Crystal  Space group  Method  Cell volume per atom [A^3/atom]  expt.
antiperovskite Mn₃AgN  Pm3̄m, cubic  r²SCAN  13.0  volume = 12.99 Å³/atom (diffraction)
Ti4ZnGeN2  P-6m2  r²SCAN  12.9  -
tetragonal CaNi₅Ge₃  P4/mbm, tetragonal  r²SCAN  14.0  -
Mg3Ag  P63/mmc  r²SCAN  19.8  -
L12 Pt₃Cu  -  r²SCAN  14.4  -
tetragonal BaSr₂CaPd  P4/mmm, tetragonal  r²SCAN  44.2  -
hexagonal Ba₅Ga₅As  P6̄m2, hexagonal  r²SCAN  29.7  -
orthorhombic C₅H₅Br₂N₃  Pbcn, orthorhombic  r2SCAN+rVV10  11.6  volume = 12.11 Å³/atom (293 K, diffraction)